First-principles data

We ran PET-OMAD-S (machine-learned potential) on CdMg5S3Te3 (P3m1) and found that its formation energy is -0.99 eV/atom.
Experiment gives unstrained AlSb (F-43m) a highest zone-centre phonon of 319 cm⁻¹ (infrared reststrahlen reflectivity). We ran PBEsol on wurtzite aluminum antimonide (ε_biax = -1.5% in the (0001) plane) (remark: without LO-TO splitting) and found that its highest zone-center phonon is 325 cm-1.
We ran PBE0 on MnNiP2S6 (C2) (ε_biax = -3.6% in the (001) plane) and found that its computed band gap is 2.53 eV.
When InGa4P3As2 (R3m) (ε_biax = +1% in the (10-10) plane) is calculated with MACE-MPA-0+D3(BJ) (machine-learned potential), the energy relative to the unstrained cell is 1.945 meV/atom and the mean in-plane stress, positive in tension is 1.378 GPa.